First-principles data

Compound, Space group, System, experiment, Theory, Remark, V/N [Å3/atom]
ordered YIn0.5Ga0.5N2, "R3m, rhombohedral", -, -, DFT-PBEsol, -, 12.6
InGaO3, Cm, -1.2% uniaxial strain along [010], unstrained InGaO3 (P63/mmc): volume 11.42 Å³/atom (diffraction), PET-OMat-S (machine-learned potential), -, 12.7
PdAl4, "Ccce, orthorhombic", -, -, DFT-PBEsol, -, 17.2
TiPtSi2, "Pm, monoclinic", +3% [100] uniaxial strain, -, DFT-PBEsol, -, 15.2
NbWSi4, C2/m, -2% biaxial strain in the (001) plane, -, DFT (r2SCAN), -, 13.6
CdMnSeTe, "Cm, monoclinic", -, -, SevenNet-l3i5 (machine-learned potential), -, 30.6
In2BSb3, "Imm2, orthorhombic", -, -, DFT-PBEsol, -, 28.0
Sr2ZrMnO6, "P4/mmm, tetragonal", -, -, DFT-PBE, not the ground state, 13.1